DFT results

Calculations on SrPbGeO4 (P2_12_12_1, orthorhombic) with HSE06@PBE (remark: doubtful: the k-points may have missed a band edge, or a crossing of bands) yield a theoretical band gap E_g of 4.83 eV.
Calculations on In7GaAs6Sb2 (Pm) (+0.8% biaxial strain in the (100) plane) with PBEsol yield a theoretical band gap E_g of 0.00 eV.
With PBEsol, we obtain for WTi2SiO8 (Pm, monoclinic) a theoretical band gap E_g of 0.00 eV.
With PBE0, we obtain for InGa3Se2S2 (P3m1) (-1.5% biaxial strain in the (0001) plane) a theoretical band gap E_g of 2.75 eV.
In experiments on TiO2 (phase not stated), the band gap is 3.2 eV. Calculations on baddeleyite-type TiO2 (P21/c) with HSE06 yield a theoretical band gap E_g of 3.71 eV.
As measured, Ga0.5Al1.5O3 (alloy, R-3c) has a band gap of 7.88 eV (film, XPS energy-loss onset). With PBE0@PBE, we obtain for ordered Ga0.5Al1.5O3 (R-3, rhombohedral) a theoretical band gap E_g of 7.03 eV.
Calculations on PtAgCuAl (Pmmm) (+1% uniaxial strain along [010]) with LDA yield a theoretical band gap E_g of 0.00 eV.
Calculations on TiTaN2 (P-3m1, trigonal) with PBEsol yield a theoretical band gap E_g of 0.00 eV.
With PBEsol, we obtain for La3FeAl2O9 (P4/mmm, tetragonal) (under uniaxial strain of +1% in the [001] direction) a theoretical band gap E_g of 0.00 eV.
Calculations on a free-standing 2D crystal of ZrSeTe (at the lattice parameters of MoSeTe) with WC yield a theoretical band gap E_g of 0.00 eV.
As measured, CdS (zincblende, F-43m) has a band gap of 2.4 eV (300 K, direct). Calculations on CdS (P63mc) with optB86b-vdW yield a theoretical band gap E_g of 0.95 eV.
With PBEsol, we obtain for CoRu3Si8 (Pm-3m, cubic) a theoretical band gap E_g of 0.00 eV.
With PBEsol0, we obtain for Ga2GeSiO7 (Cm) (on the lattice of In2GeSiO7) a theoretical band gap E_g of 3.64 eV.
With HSE06@PBE, we obtain for Sr2ZrHfO6 (P4/mcc) a theoretical band gap E_g of 5.75 eV.
Experimentally, Al2O3 (sapphire, R-3c) at ambient pressure has a band gap of 9.0 eV. With HSE06@PBE, we obtain for Al2O3 (Pnnm) (at 4 GPa) a theoretical band gap E_g of 5.31 eV.
Calculations on KScFe2O4 (P4/mmm) with r2SCAN yield a theoretical band gap E_g of 0.00 eV.
With LDA, we obtain for In2GaAlO6 (Cm, monoclinic) (-1% equibiaxial strain in (001)) a theoretical band gap E_g of 1.82 eV.
Calculations on Pt6GeSi2 (P-6, hexagonal) with PBEsol yield a theoretical band gap E_g of 0.00 eV.
In experiments on W0.5Mo0.5Se2 (monolayer, P63/mmc), the optical gap is 1.63 eV (monolayer, 12 K, photoluminescence). Calculations on ordered W0.5Mo0.5Se2 (P-6m2, hexagonal) with rev-vdW-DF2 yield a theoretical band gap E_g of 0.85 eV.
With GLLB-SC, we obtain for MgHgS2 (R3m) (-1.6% uniaxial strain along [11-20]) a theoretical band gap E_g of 1.87 eV.
Calculations on Cs2SiF6 (Fm-3m) (on the lattice of Tl2SiF6) with r2SCAN yield a theoretical band gap E_g of 8.92 eV.
Calculations on Y2GeSiO7 (Cm, monoclinic) with LDA yield a theoretical band gap E_g of 4.34 eV.
With GW (G₀W₀@PBE), we obtain for ZnHgS2 (P-4m2) a theoretical band gap E_g of 1.15 eV.
Calculations on PtCu3Al8 (C222, orthorhombic) (-3% (100) biaxial strain, out-of-plane dimension fixed) with PBEsol yield a theoretical band gap E_g of 0.00 eV.
With LDA, we obtain for SrCaSn2O6 (Imm2, orthorhombic) (at the lattice parameters of SrCaRu2O6) a theoretical band gap E_g of 3.54 eV.
With GFN1-xTB (tight binding), we obtain for GeSi2 (Imm2, orthorhombic) a theoretical band gap E_g of 0.35 eV.
Experimentally, Sn0.125Ge0.875 (alloy, Fd-3m) has a band gap of 0.49 eV (film, 4 K, photoluminescence peak). Calculations on ordered Sn0.125Ge0.875 (P3m1, trigonal) (+3% equibiaxial strain in (0001)) with PW91 yield a theoretical band gap E_g of 0.00 eV.
Calculations on HfMoN2 (P-3m1, trigonal) (+1.6% equibiaxial strain in (10-10)) with r2SCAN yield a theoretical band gap E_g of 0.00 eV.
With PBEsol, we obtain for a free-standing 2D crystal of Cd2AsI a theoretical band gap E_g of 0.19 eV.
With GFN1-xTB (tight binding), we obtain for Ge5Si9 (R3m) (-0.5% biaxial strain in the (10-10) plane) a theoretical band gap E_g of 0.20 eV.
Calculations on ZrMoN2 (P-6m2, hexagonal) with PW91 yield a theoretical band gap E_g of 0.00 eV.
With WC, we obtain for Li2TaTe2 (P-4m2, tetragonal) (at the lattice parameters of Li2VTe2) a theoretical band gap E_g of 0.00 eV.